GW (G0W0 from PBE) predicts that LaAlS3 (space group I-4m2) has a calculated smallest direct gap of 1.701 eV.
PBE gives YScAl2N4 (space group Pmm2) (-1.5% biaxial strain in the (100) plane) a calculated smallest direct gap of 0.968 eV.
BLYP predicts that trigonal Bi1 Cu1 F1 N1 (space group P3m1, No. 156) has a calculated smallest direct gap of 0.708 eV.
In the lab, HfSe2 (1T, P-3m1) at ambient pressure shows a smallest direct gap of 2.02 eV (reflectivity). B3LYP gives 1T-HfSe2 (space group P-3m1, No. 164) (at 4 GPa) a calculated smallest direct gap of 2.426 eV.
PBE gives Sc3GaAl4N8 (space group R-3m) a calculated smallest direct gap of 1.333 eV.
HSE06 predicts that ScInN2 (space group R-3m) (+1% biaxial strain in the (0001) plane) has a calculated smallest direct gap of 2.627 eV.
HSEsol gives Mn4O3S3 (space group R32) (+3% biaxial strain in the (0001) plane, other dimensions held) (remark: doubtful: the step to a band edge, which was taken from another method's bands, may not hold here) a calculated smallest direct gap of 1.112 eV.
PBE gives monoclinic In1 O3 Sc1 (space group Cm, No. 8) a calculated smallest direct gap of 2.562 eV.
HSE06 gives a sheet of InSbSeTe2 (on the lattice of BiSbSeTe2) a calculated smallest direct gap of 1.204 eV.
PBE+D3 predicts that PbFCl-type BaFI has a calculated smallest direct gap of 4.213 eV.
GW (G0W0 from PBE) gives trigonal Au3 Rb1 Se2 (space group P-3m1, No. 164) (+1.5% uniaxial strain along [0001], other dimensions held) a calculated smallest direct gap of 2.671 eV.
GLLB-SC gives tetragonal ordered Hf0.25Zr0.75O2 (space group I-42m, No. 121) a calculated smallest direct gap of 7.372 eV.
In experiments on Be1 O1 (P63mc), the band gap is 10.6 eV. PBE predicts that cubic Be1 O1 (space group Fm-3m, No. 225) has a calculated smallest direct gap of 8.426 eV.
In experiments on CsBr (Pm-3m), the band gap is 7.5 eV (mean value). GW (G0W0 from PBE) predicts that B1 CsBr has a calculated smallest direct gap of 6.977 eV.
LDA predicts that monoclinic O7 S1 Si2 Sn2 (space group Cm, No. 8) has a calculated smallest direct gap of 0.851 eV.
Experimentally, Cs2PtBr6 (Fm-3m) has an optical gap of 1.88 eV (powder). r2SCAN gives vacancy-ordered double perovskite Cs2PtBr6 a calculated smallest direct gap of 1.626 eV.
HSE06@PBE predicts that hexagonal Be1 Li1 Sb1 (space group P63mc, No. 186) has a calculated smallest direct gap of 1.701 eV.
Experimentally, As2Te3 (C2/m) has a band gap of 1.0 eV (monoclinic, 0 K). HSE06 gives As2Te3 (space group C2/m) a calculated smallest direct gap of 0.795 eV.
PBE0@PBE gives tetragonal SnF2 (+2% biaxial strain in the (001) plane) a calculated smallest direct gap of 5.594 eV.
When In0.5Al0.5N (alloy, wurtzite, P63mc) is measured, the optical gap is 2.56 eV (film, sputtered on sapphire, degenerate n-type 10^20-10^21 cm-3, Burstein-Moss shifted). r2SCAN predicts that trigonal ordered In0.5Al0.5N (space group P3m1, No. 156) has a calculated smallest direct gap of 1.381 eV.
HSE06@PBE predicts that cubic Li1 O6 Pb2 Re1 (space group Fm-3m, No. 225) has a calculated smallest direct gap of 3.075 eV.
Experiment gives GeO2 (P42/mnm) a band gap of 4.68 eV (rutile). HSE06@PBE gives rutile GeO2 (space group P42/mnm, No. 136) a calculated smallest direct gap of 2.963 eV.
PBE gives Zn2SnGeO6 (space group C2/m) (-2% uniaxial strain along [001]) a calculated smallest direct gap of 1.633 eV.
PBEsol+D3(BJ) predicts that orthorhombic I1 Sb1 Se1 (space group Pnma, No. 62) has a calculated smallest direct gap of 1.300 eV.
r²SCAN+rVV10 gives K2TaNbO6 (space group P4/mmm) (+2.4% shear strain between [100] and [001]) a calculated smallest direct gap of 2.292 eV.
As measured, BaZr0.5Sn0.5O3 (alloy, Pm-3m) has a band gap of 4.2 eV (UV-vis diffuse reflectance at room temperature). r2SCAN gives tetragonal Ba2 O6 Sn1 Zr1 (space group P4/mmm, No. 123) a calculated smallest direct gap of 2.867 eV.
In the lab, unstrained AlSb (sphalerite, F-43m) shows a smallest direct gap of 2.38 eV. PBE0 gives cubic AlSb (on the lattice of GaSb) a calculated smallest direct gap of 3.054 eV.
Experiment gives unstrained HfO2 (monoclinic, P21/c) a smallest direct gap of 5.61 eV (powder, 300 K, diffuse reflectance). PW91 gives t-HfO2 (-1% biaxial strain in the (001) plane) a calculated smallest direct gap of 4.831 eV.
HSE06@PBE gives a two-dimensional crystal of Cd1 I2 (+1.5% biaxial strain in its plane) a calculated smallest direct gap of 3.631 eV.
MS2 predicts that cubic In3 Na1 P4 Sr1 (space group P-43m, No. 215) has a calculated smallest direct gap of 0.546 eV.
Measurements on Se (P3121) find a smallest direct gap of 1.95 eV (at an unstated temperature). HSE06 gives trigonal Se (space group P3121, No. 152) a calculated smallest direct gap of 1.180 eV.
PBEsol gives a sheet of InGaS2 (+1.5% biaxial strain in its plane) a calculated smallest direct gap of 1.845 eV.